Calculated properties

When C6H18N8O6S2 (P-1) (-3.6% biaxial strain in the (001) plane) is calculated with r2SCAN+D3(BJ), the atomic volume is 8.5 Å3/atom. When unstrained C6H18N8O6S2 (P-1) is measured, the volume is 9.19 Å³/atom (100 K, diffraction).